## Li$_2$TaNbS$_6$ (space group R3)
HSE06@PBE results
calculated bandgap: 1.92 eV

## tetragonal BaTiO$_3$ (space group P4mm)
r²SCAN results
average electron effective mass: 0.68 m0
experimental value: electron mass = 6.5 m_e (n-type)

## K3NaS2O8 (space group P-3m1), +2.4% biaxial strain in the (10-10) plane
PBEsol results
remark: without LO-TO splitting
ω$_{max}$(Γ): 1150 cm⁻¹

## oP10-FeB$_4$, +3% biaxial strain parallel to (010)
PBE results
calculated bandgap: 0.00 eV
experimental value: unstrained FeB4 (Pnnm): band gap = 0 eV (a metal, no gap)

## SnO$_2$, 2D sheet
HSE06 results
IP: 9.63 eV

## Au$_2$InSnSb$_2$ (space group R3m), +1.5% axial strain in the [0001] direction
PBE results
strain averaged over the two transverse directions: -0.699 %

## CuSe, 2D sheet
PBEsol results
calculated bandgap: 0.00 eV

## Cs$_4$Mn$_3$HgF$_{12}$ (space group R-3m)
PBE+U results
largest local spin magnetic moment μ$_{spin}$: 4.650 Bohr magnetons